First-principles data

Task: estimate the PBEsol+D3 result for Ba2SnS4 in Ama2.
Answer: me* 0.43 m0

Task: estimate the r2SCAN result for KGaO2 in P63/mmc.
Answer: static dielectric constant ε0 11.0

Measurements on TiPt3 (P-3m1) find a volume of 14.61 Å³/atom (diffraction).
Task: estimate the PBEsol result for TiPt3 in I4/mmm.
Answer: volume per atom 14.9 A^3/atom

Q: What does HISS give for Pt2CuAl in I4/mmm?
A: The calculated bandgap energy is 0.00 eV.